Compound & Space group & System & experimental value & Theory & Result \\
\hline
6H-cadmium(II) iodide & P$\bar{3}$m1 & +1.5% (0001) biaxial strain & unstrained CdI2 (P-3m1 polytype with c = 20.52 A): a = 4.24, c = 20.52 Å; unstrained CdI2 (α): density = 5.67 g/cm³ & PBE+D3(BJ) & cell length a 4.305 Å; unit-cell edge length c 20.26 Å; D$_{calc}$ 5.611 g cm⁻³; average nearest-neighbor distance 3.012 Å; minimum first-shell distance around Cd 3.012 Å; maximum first-shell bond length around cadmium 3.012 Å \\
hexagonal CdGeAs$_{4}$P$_{2}$ & P$\bar{6}$m2 & - & - & DFT (PBEsol) & cell length a 3.600 Å; unit-cell edge length c 13.30 Å; D$_{calc}$ 6.081 g cm⁻³; average nearest-neighbor distance 2.601 Å; minimum first-shell distance around Ge 2.686 Å; maximum first-shell bond length around germanium 2.686 Å \\
trigonal PbSi$_{5}$C$_{5}$Sn & P3m1 & +0.8% (0001) biaxial strain & - & rev-vdW-DF2 & cell length a 3.145 Å; unit-cell edge length c 19.43 Å; D$_{calc}$ 5.249 g cm⁻³; average nearest-neighbor distance 2.014 Å; minimum first-shell distance around Sn 2.254 Å; maximum first-shell bond length around tin 2.254 Å \\
Sc8AlInN10 & R-3m & at 6 GPa & - & DFT (PBE) & cell length a 3.162 Å; unit-cell edge length c 76.76 Å; D$_{calc}$ 4.809 g cm⁻³; average nearest-neighbor distance 2.219 Å; minimum first-shell distance around Sc 2.210 Å; maximum first-shell bond length around scandium 2.241 Å \\
monoclinic FeNiGeSi & P2$_{1}$ & - & - & DFT (PBE) & cell length a 4.545 Å; b 4.595 Å; unit-cell edge length c 4.566 Å; D$_{calc}$ 7.498 g cm⁻³; average nearest-neighbor distance 2.344 Å; angle between the a and c axes of the conventional cell 91.10 degrees \\
tetragonal HfZr$_{3}$S$_{8}$ (hafnium zirconium sulfide) & I$\bar{4}$2m & - & - & DFT (PBE) & cell length a 6.246 Å; unit-cell edge length c 12.88 Å; D$_{calc}$ 4.684 g cm⁻³; average nearest-neighbor distance 2.520 Å \\
monoclinic intermetallic Ni$_{3}$Cu$_{5}$ & P2/m & - & - & DFT (PBE) & cell length a 4.392 Å; b 2.529 Å; unit-cell edge length c 8.406 Å; D$_{calc}$ 8.917 g cm⁻³; average nearest-neighbor distance 2.518 Å; angle between the a and c axes of the conventional cell 100.0 degrees \\
rhombohedral GaAl$_{3}$P$_{3}$As & R3m & +1% axial strain in the [0001] direction & - & DFT (PBEsol) & cell length a 3.891 Å; unit-cell edge length c 38.61 Å; D$_{calc}$ 3.135 g cm⁻³; average nearest-neighbor distance 2.384 Å; minimum first-shell distance around P 2.374 Å; maximum first-shell bond length around phosphorus 2.381 Å \\
β-molybdenum digermanide & - & +0.5% (001) biaxial strain & unstrained MoGe2 (β, I4/mmm): a = 3.313, c = 8.195 Å (X-ray diffraction); unstrained MoGe2 (β, MoSi2 type, I4/mmm): density = 8.91 g/cm³ (X-ray) & DFT (PBEsol) & cell length a 3.315 Å; unit-cell edge length c 8.173 Å; D$_{calc}$ 8.919 g cm⁻³; average nearest-neighbor distance 2.665 Å; minimum first-shell distance around Mo 2.693 Å; maximum first-shell bond length around molybdenum 2.761 Å \\
D023 hafnium trialuminide & - & +2% axial strain in the [001] direction & unstrained HfAl3 (I4/mmm): a = 3.988, c = 17.14 Å (powder X-ray diffraction), density = 6.31 g/cm³ (X-ray) & DFT (PBEsol) & cell length a 3.953 Å; unit-cell edge length c 17.40 Å; D$_{calc}$ 6.336 g cm⁻³; average nearest-neighbor distance 2.796 Å; minimum first-shell distance around Hf 2.796 Å; maximum first-shell bond length around hafnium 3.005 Å \\
trigonal Al$_{5}$InN$_{6}$ (aluminum indium nitride) & P$\bar{3}$m1 & - & - & DFT-LDA & cell length a 2.902 Å; unit-cell edge length c 14.35 Å; D$_{calc}$ 5.294 g cm⁻³; average nearest-neighbor distance 2.039 Å; minimum first-shell distance around N 2.004 Å; maximum first-shell bond length around nitrogen 2.228 Å \\
monoclinic Au$_{2}$SnS$_{3}$ (gold tin sulfide) & Cc & - & - & DFT (PBE) & cell length a 7.768 Å; b 15.69 Å; unit-cell edge length c 6.510 Å; D$_{calc}$ 5.099 g cm⁻³; average nearest-neighbor distance 2.351 Å; angle between the a and c axes of the conventional cell 91.30 degrees \\